## TaTi₅Fe₄Cu₂ (I4/mmm, No. 139)
DFT (LDA) results
remark: doubtful: it includes the strain energy of another functional's geometry
ΔEf: -0.32 eV atom⁻¹

## MoSbF₆ (R3̄, No. 148)
DFT (r2SCAN) results
ΔEf: -2.47 eV atom⁻¹

## CeAg3As2 (P-3m1)
DFT (r2SCAN) results
ΔEf: -0.49 eV atom⁻¹

## Zr2Rh2GaAl (P-6m2)
DFT-PBEsol results
ΔEf: -0.79 eV atom⁻¹

## ZrAuSn (P63/mmc)
SCAN+rVV10 results
remark: doubtful: it includes the strain energy of another functional's geometry
ΔEf: -0.62 eV atom⁻¹

## Ti₂Ag (I4/mmm, No. 139)
DFT-PBEsol results
ΔEf: -0.08 eV atom⁻¹
experiment: formation enthalpy -6.901 kJ/mol (powder, direct synthesis calorimetry)

## Pb₃SnZnTe₅ (R3m, No. 160)
MACE-MPA-0 (machine-learned potential) results
ΔEf: -0.34 eV atom⁻¹

## AuNi₃Sn₃ (Cm, No. 8)
PET-OMat-S (machine-learned potential) results
ΔEf: -0.18 eV atom⁻¹

## Al₃MoC₄ (R3̄m, No. 166)
BEEF-vdW results
ΔEf: 0.26 eV atom⁻¹

## Ba₃LiMg₄ (P4/mmm, No. 123)
DFT-PBEsol results
ΔEf: -0.02 eV atom⁻¹

## MgPt₆Ga (P4/mmm, No. 123)
DFT (r2SCAN) results
ΔEf: -0.55 eV atom⁻¹

## CsRbO₈BrCl (R3m, No. 160)
vdW-DF results
ΔEf: -0.54 eV atom⁻¹

## SrSiF (R3̄m, No. 166)
SevenNet-l3i5 (machine-learned potential) results
ΔEf: -2.11 eV atom⁻¹

## TaRh₂Al₅ (Cm, No. 8)
TM results
remark: doubtful: it includes the strain energy of another functional's geometry
ΔEf: -0.46 eV atom⁻¹

## Mg₂Pb₂S₂TeSe (Pm, No. 6)
hybrid DFT (HSE06) results
ΔEf: -0.88 eV atom⁻¹

## PtZr₂S₃Se₃ (R3, No. 146)
MACE-MPA-0+D3(BJ) (machine-learned potential) results
ΔEf: -1.03 eV atom⁻¹

## Pt₃PdGe₄ (Pm, No. 6)
r2SCAN+rVV10 results
ΔEf: -0.48 eV atom⁻¹

## Cs₂CdSbH (P2₁/m, No. 11)
DFT (LDA) results
remark: doubtful: it includes the strain energy of another functional's geometry
ΔEf: -0.37 eV atom⁻¹

## La₄GeTeSe₂ (I4/mmm, No. 139)
SevenNet-0 (machine-learned potential) results
ΔEf: -1.63 eV atom⁻¹

## W₂GaC (P6₃/mmc, No. 194)
DFT (r2SCAN) results
ΔEf: 0.08 eV atom⁻¹

## CoNi₂Zn (P4/mmm, No. 123)
DFT-PBEsol results
ΔEf: -0.10 eV atom⁻¹

## CuAl2-type Cr₂B
MACE-MPA-0 (machine-learned potential) results
ΔEf: -0.38 eV atom⁻¹

## MnRhCoGe (F4̄3m, No. 216)
DFT-PBEsol results
ΔEf: -0.31 eV atom⁻¹

## PtTe (P6₃/mmc, No. 194)
rSCAN results
ΔEf: -0.18 eV atom⁻¹